Calculated properties

1. thallium bismuth telluride in R-3m: r2SCAN0 calculated least direct gap 1.48 eV
2. mercury telluride in F-43m: revTPSS lattice constant a 6.567 Å [experiment: a = 6.429 Å (sphalerite, 298 K)]
3. AgTaO3 in R3c, on the r2SCAN structure: HSE06 hybrid DFT calculated band gap 3.45 eV
4. tetradymite-type Sb2Te2Se: r2SCANh Debye temperature 158 K
5. SrCu2O2 (strontium copper oxide) in I41/amd: optB88-vdW energy of formation -1.60 eV per atom
6. Pb5S2I6 in C2/m: r2SCAN meta-GGA volume 37.5 Å³ per atom [experiment: volume = 35.26 Å³/atom (diffraction)]
7. Cu3Au-type PtCu3: BEEF-vdW, with its ensemble's spread energy of formation -0.14 eV per atom [experiment: formation enthalpy = -43.2 kJ/mol, or -0.112 eV per atom]
8. cesium hexafluorohafnate in P-3m1: HSE06+D3 volume 19.3 Å³ per atom [experiment: volume = 19.65 Å³/atom (diffraction)]